DFT results

formula; symmetry; case; method; remark; result; observed
Ca₃N₈Nb₂Zr₂; C2; ion: Cu, by: interstitial, directions: 1; r²SCAN (on a learned potential's structures, which DFT didn't relax again where its forces were small, with any size correction from that potential's own relaxations); -; Cu interstitial migration barrier 2.03 eV; -
AlN, doped with 10^16 cm⁻³ Mg, grown at 1100 °C with anion share 1; -; -; our DFT code (r²SCAN); -; "300 K Fermi level 0.282 eV; solid solubility as log10(atoms/cm³) 18.46; dopant chemical potential relative to saturation -1.32 eV"; -
Ba₂BiO₆Sc; Fm-3m; -; r²SCAN; -; "ρ 7.04 g/cm³; energy relative to competing phases -97 meV atom⁻¹; cohesive energy per atom 5.40 eV per atom"; -
OsSc₂Tl; Fm-3m; (111) surface plane; r²SCAN+rVV10; -; electron work function 3.81 eV; -
NaO₂Sc; C2/c; -; r²SCAN; -; ΔHf -3.08 eV per atom; -
Br₂Hg₃Te₂; I2₁3; -; r²SCAN+rVV10; -; cell volume per atom 31.4 Å3/atom; volume = 31.01 Å³/atom (diffraction)
Al₂C₅Ti₂W₄; P-6m2; -; GGA-PBEsol; -; "ρ 10.40 g/cm³; DOS(EF) 0.19 per eV per atom"; -
GaLi₂Pt; F-43m; (331) surface plane; GGA-PBE; -; surface energy per unit area 0.88 J m⁻²; -
As₂NdNiRu; P4/nmm; pair: Ni Ru; PET-OMat, in a cluster expansion on structures that the potential relaxed and DFT didn't; or higher; temperature of complete disorder from a cluster expansion fitted to a machine-learned potential 4000 K; -
ClO₄RbTe₂; P4/mmm; -; r²SCAN+rVV10; -; computed band gap 0.34 eV; -
H₆Na₂Th; P-62m; -; r²SCAN; -; cell volume per atom 12.0 Å3/atom; -
PbBrCl; Pnma; -; HSE06; -; computed smallest direct gap 4.55 eV; -
akimotoite (MgO₃Si); -; -; r²SCAN; -; net magnetic moment μ 0.00 μ_B/atom; -
In₅Rh₃Sn₂; Fmmm; -; r²SCAN; -; cell volume per atom 20.8 Å3/atom; -
Cd₃Cl₂F₈Pb₂; I4/mmm; -; r²SCAN+rVV10; -; "ρ 6.88 g/cm³; energy relative to competing phases 13 meV atom⁻¹; cohesive energy per atom 3.67 eV per atom"; -
BrGeLa; R-3m; -; r²SCAN+rVV10; -; "exfoliation energy 13.0 meV/Å²; exfoliation energy without dispersion correction 2.0 meV/Å²"; -
AgBa₂Pt; Amm2; -; r²SCAN; -; ΔHf -0.56 eV per atom; -
S-bridged Si dimer terminated by H (left) and OCH₃ (right) at a strain of +2%; -; -; VASP (PBE, half hole); -; "ΔBE(O 1s) -0.38 eV; Si 2p XPS shift of the left-hand atom 0.52 eV"; -
NC–Si–NH–Si(CH₂)(O)–F surface dimer under −1% strain; -; -; Quantum ESPRESSO (PBE, equivalent core); -; "ΔBE(O 1s) -0.72 eV; Si 2p binding energy shift of the right atom 2.91 eV"; -
NV⁻ in diamond with side Si+Si and back Si at (+0.5, +0.5, 0)% strain, 2.4% ¹³C and 4.7% ²⁹Si; -; -; VASP (PBE) and PyCCE; -; "A_iso(¹³C, C1) 135 MHz; nuclear memory count per defect centre 0.716; inhomogeneous dephasing time T2* 1.17 µs; spin-echo coherence time 0.422 ms"; -
BaMgSbH; P3m1; (01-11) surface; r²SCAN+rVV10; may be polar; surface energy per unit area 0.82 J m⁻²; -
H₇IrMg₂; R-3m; -; HSE06; -; computed band gap 5.09 eV; -
GaAs, doped with 10^19.3 cm⁻³ Zn, grown at 500 °C with anion share 1; -; -; VASP (PBEsol with hybrid band edges); -; "log₁₀ of the hole density in cm⁻³ 19.27; dopant chemical potential relative to saturation 0.0382 eV"; -
Os₂Re₂Ru; P6₃/mmc; -; r²SCAN; -; "ρ 20.01 g/cm³; energy relative to competing phases 20 meV atom⁻¹; cohesive energy per atom 7.60 eV per atom; DOS(EF) 0.63 per eV per atom"; -
Ca₄Cu₈H; Pm; NM calculation; r²SCAN; -; cell volume per atom 17.0 Å3/atom; -
ThNBr; P4/nmm; -; r²SCAN; -; "ρ 8.02 g/cm³; cohesive energy per atom 6.26 eV per atom"; -
P-containing Σ = 5 (210) CSL boundary in V; -; -; our DFT code (PBE); -; "grain boundary energy (GBE) 0.040 J m⁻²; energy of segregation -1.42 eV per solute; grain-boundary embrittlement energy E_emb -0.219 eV per solute; weakest-bound solute segregation energy -1.42 eV"; -
H|Si2|F with 10×10¹² electrons per cm²; -; -; Quantum ESPRESSO (PBE, charged gate); -; "gate voltage Vg 1.86 V; capacitance-equivalent oxide thickness 1.68 nm"; -
HfNI; R-3m; -; HSE06; -; computed smallest direct gap 2.98 eV; -
GaPtSi; R-3m; (0001) surface plane; PET-MAD; -; "energy of the H₂ dissociation transition state, optimised and evaluated with a machine-learned interatomic potential 0.92 eV; co-adsorption energy of neighbouring H₂ fragments from a machine-learning interatomic potential at its own optimised geometries 0.32 eV"; -
ThMoB4; Cmmm; -; r²SCAN; the magnetic order is undecided; net magnetic moment μ 0.06 μ_B/atom; -
crystal of CuI grown under hydrogen at 10^0 bar, anion share 0.4 and a temperature of 350 °C, with lithium doping of 10^15.5 per cm³; -; -; VASP (PBEsol with hybrid band edges); hydrogen from H2 or its compound with the anion, whichever gives it the lower chemical potential; "log₁₀ of the hole density in cm⁻³ 18.59; thermal ionisation energy of the acceptor 0.150 eV; solid solubility as log10(atoms/cm³) 21.43; dopant chemical potential relative to saturation -0.734 eV"; -